DFT results

[HSE06@PBE] cubic CsH4Rb3 in Pm-3m, No. 221, +0.75% uniaxial strain along [110]: computed min. direct gap = 3.366 eV
[DFT-r2SCAN] cubic CuSe (copper(II) selenide) in F-43m, No. 216: volume = 20 A^3/atom; vs lab value: CuSe (P63/mmc): volume = 19.31 Å³/atom (diffraction)
[SevenNet-0 (machine-learned potential)] orthorhombic Cd2MgO6Zn3 in C222, No. 21 (remark: without LO-TO splitting): highest Γ-point phonon frequency = 509 cm^-1
[SevenNet-l3i5+D3(BJ) (machine-learned potential)] hexagonal BBaF2GaO3 in P63/m, No. 176: E_form = -2.9 eV per atom